Calculated properties

rhombohedral CdAg4Sb2 (R-3m, no. 166) by PET-MAD-S 1.6 (machine-learned potential) -> ΔEf 0.07 eV atom⁻¹
monoclinic SrCuF3 (P2/m, no. 10) by PBE -> ΔEf -2.62 eV atom⁻¹
trigonal ordered Sc0.5Ga0.25Al0.25N (P3m1, no. 156) by MACE-MPA-0 (machine-learned potential) -> ΔEf -1.28 eV atom⁻¹
trigonal SnGeSi (P3m1, no. 156) by PET-MAD-S 1.6 (machine-learned potential) -> ΔEf 0.10 eV atom⁻¹
CrSb3Fe2O9 (C2/m) by PBE+U -> ΔEf -1.75 eV atom⁻¹
monoclinic GaInO3 (Cm, no. 8) by RPBE (remark: doubtful: it includes the strain energy of another functional's geometry) -> ΔEf -1.40 eV atom⁻¹
orthorhombic AgFeMnO4 (Imma, no. 74) by WC (remark: not the ground state; doubtful: it includes the strain energy of another functional's geometry) -> ΔEf -1.07 eV atom⁻¹
cubic PtNiSi (F-43m, no. 216) by r²SCAN (remark: doubtful: it includes the strain energy of another functional's geometry) -> ΔEf -0.63 eV atom⁻¹
orthorhombic ordered Hf0.5Zr0.5O2 (Pmmn, no. 59) by PW91 -> ΔEf -3.53 eV atom⁻¹
monoclinic ZrMoSi4 (P2, no. 3) by revTPSS (remark: doubtful: it includes the strain energy of another functional's geometry) -> ΔEf -0.62 eV atom⁻¹
MnRu3 (Pmmm) by MACE-MPA-0 (machine-learned potential) -> ΔEf 0.07 eV atom⁻¹
zincblende niobium(III) nitride by PBE (remark: doubtful: it includes the strain energy of another functional's geometry) -> ΔEf -0.73 eV atom⁻¹; vs lab value: NbN (phase not stated): formation enthalpy -236.4 kJ/mol (298.15 K)
tetragonal Cs3NiF5 (P4/mbm, no. 127) by PBE+U -> ΔEf -2.60 eV atom⁻¹
rhombohedral ordered ZnSn0.5Ge0.5O3 (R3, no. 146) by PBEsol -> ΔEf -1.60 eV atom⁻¹
orthorhombic BaSr2Ta3O9 (Cmmm, no. 65) by PBEsol (remark: doubtful: it includes the strain energy of another functional's geometry) -> ΔEf -2.94 eV atom⁻¹
tetragonal ordered Ca0.5Sr0.5HfO3 (P4/mmm, no. 123) by WC (remark: doubtful: it includes the strain energy of another functional's geometry) -> ΔEf -3.57 eV atom⁻¹
cubic Li2IrIn (F-43m, no. 216) by PBEsol -> ΔEf -0.24 eV atom⁻¹
tetragonal FeCoPt2 (I-4m2, no. 119) by PBE -> ΔEf -0.14 eV atom⁻¹
hexagonal CuSe (cupric selenide) (P6_3mc, no. 186) by PET-OMat-S (machine-learned potential) (remark: doubtful: it includes the strain energy of another functional's geometry) -> ΔEf -0.11 eV atom⁻¹; vs lab value: CuSe (P63/mmc): formation enthalpy -33.5 kJ/mol (powder, 298.15 K, EMF)
tetragonal VWO5 (I4mm, no. 107) by PBE -> ΔEf -2.12 eV atom⁻¹
trigonal TiMo4Cr3N8 (P3m1, no. 156) by PBEsol -> ΔEf -0.78 eV atom⁻¹
NiAuCu2In2 (P-6m2) by PBEsol (remark: doubtful: it includes the strain energy of another functional's geometry) -> ΔEf 0.05 eV atom⁻¹
orthorhombic VSn2 (Fddd, no. 70) by PBEsol -> ΔEf -0.14 eV atom⁻¹
orthorhombic Cs2Au4CdS4 (Ibam, no. 72) by PET-MAD-S 1.6 (machine-learned potential) -> ΔEf -0.73 eV atom⁻¹
hexagonal MoPb2 (P6_222, no. 180) by PBEsol -> ΔEf 0.67 eV atom⁻¹
monoclinic Ti2CrN3 (C2/m, no. 12) by PW91 (remark: doubtful: it includes the strain energy of another functional's geometry) -> ΔEf -1.32 eV atom⁻¹
BaCaZr2O6 (Cmmm) by PBEsol -> ΔEf -3.35 eV atom⁻¹
NaLaS2 (R-3m) by PET-OMat-S (machine-learned potential) -> ΔEf -1.87 eV atom⁻¹
LuSi2NbO8 (I-4m2) by r²SCAN (remark: doubtful: it includes the strain energy of another functional's geometry) -> ΔEf -3.24 eV atom⁻¹
monoclinic As4O3S3 (C2, no. 5) by PBE+D3(BJ) -> ΔEf -0.62 eV atom⁻¹
trigonal PbZn5Se3Te3 (P3m1, no. 156) by r2SCAN+rVV10 -> ΔEf -0.56 eV atom⁻¹
Ba2SnZrO6 (P4/mmm) by SevenNet-0 (machine-learned potential) -> ΔEf -2.76 eV atom⁻¹